DFT results

Al2AsSb (R3m), (10-10) plane strained biaxially by +1.6% / HSE06@PBE / computed band gap 0.8 eV
GeSi2O6 (C222), +3.6% biaxial strain in the (100) plane / DFT-r2SCAN / computed band gap 4.9 eV
LiSb3O8 (P21/c), under 3 GPa pressure / HSE06@PBE / computed band gap 3.0 eV
PdCuIn4 (I422) / WC / computed band gap 0.0 eV
rutile GeO2 (P42/mnm) / HSE06@PBE / computed band gap 3.4 eV [experiment: band gap 4.68 eV (rutile, 10 K, optical absorption)]
Al3Ga5N8 (Pmm2) / PBE0 / computed band gap 3.9 eV
H2CdGeO4 (Pm), (001) plane strained biaxially by -1% / PBE+D3(BJ) / computed band gap 1.4 eV
TaWRu2 (Pmmm), under 5 GPa pressure / AM05 / computed band gap 0.0 eV
GeSc2Se2Te2 (I-4m2) / DFT-r2SCAN / computed band gap 0.3 eV
TiWAl2 (P4/mmm) / r²SCAN+rVV10 / computed band gap 0.0 eV
Cd3SeTe2 (Imm2), +1.5% biaxial strain in (010), no Poisson relaxation / HSE06@PBE / computed band gap 1.1 eV
MgZnSn2O6 (R3) / HSE06@PBE / computed band gap 3.5 eV